Computed values

formula & space group & case & functional & remark & result & experiment \\
\hline
monoclinic Tl2CaMn2Te4 & C2/m & - & r2SCAN & doubtful & reciprocal of the direction-averaged inverse hole effective mass 0.522 m0 & - \\
tetragonal Ni3In4Sn & P4mm & - & optB88-vdW & doubtful & DOS within ~0.2 eV of EF 0.454 states/eV per atom & - \\
trigonal BaAg2C2O6 & P-3 & cell parameters taken from PbAg2C2O6 & DD-r²SCANH & - & computed Eg 5.6 eV & - \\
tetragonal BaCdSbF & P4/nmm & - & PBEsol & without LO-TO splitting & highest optical phonon frequency at Γ 224 1/cm & - \\
tetragonal Li4OBr2 & I4/mmm & (110) plane strained biaxially by +1% & r2SCAN & - & reciprocal of the direction-averaged inverse hole effective mass 2.614 m0; mean biaxial stress (tension positive) 0.812 GPa & - \\
cubic TaCoPtAl & F-43m & - & vdW-DF-cx & - & DOS within ~0.2 eV of EF 0.897 states/eV per atom; average electron speed at the Fermi level 2.615 10⁵ m/s; spin polarisation in the vicinity of the Fermi level -43.28 %; largest on-site spin moment 1.012 μB & - \\
hexagonal ZnPo (zinc polonide) & P63mc & - & PBEsol+SOC & - & formation enthalpy -0.1 eV atom⁻¹ & - \\
Si & Pm-3m & +2.25% biaxial strain in the (001) plane & PET-MAD-S 1.6 (machine-learned potential) & - & V/N 16 A^3/atom & unstrained Si (Fd-3m): volume = 20.02 Å³/atom (diffraction) \\
rhombohedral Ag4CuCl5 & R3m & (0001) plane strained biaxially by +0.8% & r2SCAN & - & me* 0.30 m0 & - \\
orthorhombic SnPbGe4Si10 & Amm2 & (010) plane strained biaxially by +0.75% & PET-OMAD-S (machine-learned potential) & - & V/N 23 A^3/atom & - \\
Mn2VO5 & C2/c & - & PBE+U & - & largest on-site spin moment 3.970 μB & - \\
hexagonal ZnS (zinc(II) sulfide) & P63mc & at a pressure of 2.5 GPa & r2SCAN & - & lattice parameter a 3.771 Å; c lattice constant 49.29 Å; density 4.265 g/cc; mean nearest-neighbour (NN) spacing 2.309 Å; minimum distance from Zn to its nearest neighbors 2.308 Å; maximum distance from Zn to its first-shell neighbors 2.314 Å & ZnS (16-layer polytype, P63mc) at ambient pressure: a = 3.82, c = 50.08 Å (diffraction); ZnS (phase not stated) at ambient pressure: density = 4.079 g/cm³ (300 K) \\